rVV10 predicts that MoW2NbSe8 [#156] (remark: without LO-TO splitting) has a top optical phonon of 322 cm-1.
rVV10 predicts that C10H8ClN3 [#2] has a calculated smallest direct gap of 2.638 eV.
GGA-PBEsol predicts that MnBaS2O8 [#148] has an energy of formation of -1.94 eV/atom.
HSE06 predicts that KBiF6 [R-3] has a bulk modulus of 12 GPa.
r²SCAN gives PtZn7 [Fm-3m] (+0.5% biaxial strain in the (110) plane) a density of states within about 0.2 eV of the Fermi level of 0.218 states/eV per atom.
r²SCAN gives Sc5Sb4O [Immm] a density of 5.365 g/cm³, a mean distance to the nearest neighbour of 2.729 Å, a lattice constant a of 3.815 Å, a lattice constant b of 5.793 Å, a lattice constant c of 20.39 Å and a mean distance from the O site to its 6 nearest neighbours of 2.593 Å.
PBEsol+D3(BJ) predicts that Hg2CdMgSe4 [#2] (-1.2% biaxial strain in the (010) plane) has a calculated smallest direct gap of 1.268 eV.
r²SCAN predicts that Ga4AlAsBi4 [Imm2] (on the lattice of Ga4AlAsSb4) has a density of states within about 0.2 eV of the Fermi level of 0.024 states/eV per atom.
vdW-DF-cx predicts that Nb2Zr2CN3 [R-3m] has a volume of 11.4 Å³/atom.
In experiments on GaFeO3 (Pna21), the ordered moment is 4.5 μB (for Fe, Fe2 site). LDA+U gives GaFeO3 [#194] (spins up-up-down-down) a largest spin moment on one atom of 4.285 μB and an energy relative to the parallel start of -0.964 meV per Fe atom.
TPSS gives PtCo2FeN [#123] (+2% biaxial strain in the (001) plane) a calculated band gap of 0.00 eV.
Experiment gives unstrained SiC (alpha, wurtzite, P63mc) an electron mass of 0.6 m_e (300 K). r²SCAN gives 36H-SiC (+1.5% uniaxial strain along [0001]) a mean electron mass of 0.52 m_e.
GGA-PBEsol predicts that HgCa3O [#221] (remark: without LO-TO splitting) has a top optical phonon of 276 cm-1.
HSE06 gives Zn3MgPo4 [#215] a volume of 33.2 Å³/atom.
GGA-PBEsol predicts that Co5Al4 [I4/mmm] has a volume of 11.8 Å³/atom.
PET-OMAD-S (machine-learned potential) gives ZnAgCuBr4 [#1] (P1 order with 67% unlike pairs) a volume of 26.6 Å³/atom.
r²SCAN+rVV10 gives ReSnSe4 [#12] a density of 7.087 g/cm³, a mean distance to the nearest neighbour of 2.572 Å, a lattice constant a of 13.45 Å, a lattice constant b of 3.726 Å, a lattice constant c of 6.649 Å and a β of the conventional cell of 119.2 °.
mBEEF predicts that Ga3InBAs5 [#160] (at 2 GPa) has a density of states within about 0.2 eV of the Fermi level of 0.025 states/eV per atom.
HSE06 gives Co4Sc5Si [#123] (remark: doubtful) a spin polarisation near the Fermi level of 0.74 %.
Experiment gives Cu3NbSe4 (P-43m) a smallest direct gap of 2.45 eV (powder, optical absorption). M05-2X predicts that Cu3NbSe4 [I-42m] has a calculated smallest direct gap of 4.029 eV.
WC gives Y3InN2 [P63/mmc] (at 16 GPa) a density of states within about 0.4 eV of the Fermi level of 0.408 states/eV per atom.
LDA gives Ga3Al5Sb7As [R3m] (remark: doubtful: the gap is so narrow that the bands may be crossed or inverted) a calculated band gap of 0.12 eV.
GGA-PBEsol predicts that Mo3Nb5 [#123] (at 15 GPa) has a reflectance at 589 nm of 59.53 %, a refractive index at 589 nm of 3.251, an extinction coefficient at 589 nm of 3.750, a refractive index at 193 nm of 0.977 and an extinction coefficient at 193 nm of 2.998.
PET-OMat-S (machine-learned potential) gives SrMg2Te3 [P-3m1] a lowest optical phonon at the zone centre (negative if imaginary) of 44.35 cm⁻¹.
GGA-PBEsol predicts that Co2CrGe [#123] (at 2 GPa) has a volume of 11.3 Å³/atom.
r²SCAN predicts that Zr2HfBa3As6 [#12] (on the lattice of Ba3HfZr2P6) has a density of states within about 0.4 eV of the Fermi level of 0.165 states/eV per atom, a shear modulus (Hill average) of 47.41 GPa, a Young's modulus (Hill average) of 121.4 GPa, a Poisson's ratio (Hill average) of 0.280, a longitudinal speed of sound in a polycrystal of 4.776 km/s and a transverse speed of sound in a polycrystal of 2.639 km/s.
HSE06 gives AlRh2YGe [#129] a density of states within about 0.2 eV of the Fermi level of 0.435 states/eV per atom.
r²SCAN gives Sn5Ge3O8 [P4mm] (+1.5% biaxial strain in the (001) plane, other dimensions held) a mean electron mass of 0.27 m_e.
r²SCAN gives TiV4C5 [#166] (+1% biaxial strain in the (0001) plane) a lattice constant a of 2.985 Å, a lattice constant c of 36.00 Å, a density of 5.591 g/cm³, a mean distance to the nearest neighbour of 2.089 Å, a shortest distance from C to its first shell of neighbours of 2.067 Å and a longest distance from C to its first shell of neighbours of 2.139 Å.
PET-OMat-S (machine-learned potential) predicts that TaRhCoZn [F-43m] (+2.4% biaxial strain in the (110) plane) has a volume of 14.4 Å³/atom.
LDA predicts that 4Hc-TaSe2 [P63mc] (+1% biaxial strain in the (0001) plane, other dimensions held) has a density of states within about 0.4 eV of the Fermi level of 0.692 states/eV per atom.
mTASK gives HgCdZn2Se4 [#121] a mean electron mass of 0.14 m_e.